At the SevenNet-l3i5 (machine-learned potential) level, W2SO9 in Cmmm (at 6 GPa) shows an atomic volume of 13.2 A^3/atom. At the PET-MAD-S 1.6 (machine-learned potential) level, ordered Si₀.₅Ge₀.₅ in P6₃mc, hexagonal (initialized in the P63mc phase) shows an atomic volume of 21.4 A^3/atom. At the SCAN level, CdO in F-43m shows an atomic volume of 16.4 A^3/atom. As measured, CdO (Fm-3m) has a volume of 12.94 Å³/atom (diffraction). At the DFT (PBE) level, YTaO4 in P-4m2 shows an atomic volume of 11.7 A^3/atom. When YTaO4 (P2/c) is measured, the volume is 12.22 Å³/atom (diffraction). At the CHGNet 0.3.0 (machine-learned potential) level, SrCd in Pm-3m, cubic shows an atomic volume of 33.9 A^3/atom. Experimentally, it has a volume of 32.07 Å³/atom (diffraction). At the WC level, TiWGe₂ in Pmm2, orthorhombic shows an atomic volume of 15.6 A^3/atom. At the r2SCAN meta-GGA level, ScPb2NbO6 in Amm2 shows an atomic volume of 14.0 A^3/atom. According to rigid-ion Morse (force field), ScAlO3 in R32 (R32 order with 75% unlike pairs) has an atomic volume of 10.1 A^3/atom. As measured, ScAlO3 (Pnma) has a volume of 9.30 Å³/atom (293 K, diffraction). At the DFT-LDA level, Li4NiPdAs4 in C2/m shows an atomic volume of 16.6 A^3/atom. At the DFT-LDA level, Hf₃SnO₈ in P-4m2, tetragonal shows an atomic volume of 10.7 A^3/atom. According to SevenNet-l3i5 (machine-learned potential), VCoNiSi₆ in I4mm, tetragonal has an atomic volume of 13.8 A^3/atom. According to r2SCAN meta-GGA, Cd2SSe in I212121 (+2% biaxial strain in the (001) plane) has an atomic volume of 27.4 A^3/atom.